First-principles data

crystal & space group & system & theory & remark & CBM effective mass [m_0] & experimental value \\
\hline
C$_{4}$HfSi$_{2}$Ti & P3m1, No. 156 & superlattice with a 1 + 1 repeat & MS2 & - & 0.59 & - \\
MgCdSi2As2P2 & C2 & 1 + 1 superlattice & DFT (LDA) & - & 0.45 & - \\
orthorhombic perovskite barium titanate & - & - & DFT-PBEsol & - & 0.68 & BaTiO3 (P4mm): electron mass 6.5 m_e \\
4H-zinc selenide & P6$_{3}$mc, No. 186 & - & DFT-PBE & - & 0.09 & ZnSe (F-43m): electron mass 0.13 m_e \\
Cd$_{2}$MgTe$_{4}$Zn & P222$_{1}$, No. 17 & superlattice with a 2 + 2 repeat & DFT-PBE & - & 0.10 & - \\
CsSnClI2 & P4/mmm & - & DFT-PBEsol & doubtful: the gap is so narrow that the bands may be inverted & 0.07 & - \\
cubic strontium titanate & - & - & GLLB-SC & - & 0.74 & electron mass 1.8 mₑ (roughly, a density-of-states mass, at light doping, below 9 K, from the electronic specific heat, on Nb-doped single crystals) \\
AlAsGaP & Pc, No. 7 & superlattice with a 2 + 2 repeat & DFT-PBE & - & 0.12 & - \\
Li3PSe2S2 & Fmm2 & 1 + 1 superlattice & mBJ & - & 1.35 & - \\
C$_{2}$PbSi & P6$_{3}$mc, No. 186 & - & DFT-PBE & - & 0.30 & - \\
Hg$_{2}$PbS$_{2}$Te$_{2}$Zn & P3m1, No. 156 & superlattice with a 1 + 1 repeat & DFT-r2SCAN & doubtful: the gap is so narrow that the bands may be inverted & 0.07 & - \\
GeO$_{4}$PbZn$_{2}$ & P4mm, No. 99 & superlattice with a 1 + 1 repeat & DFT (LDA) & - & 0.72 & - \\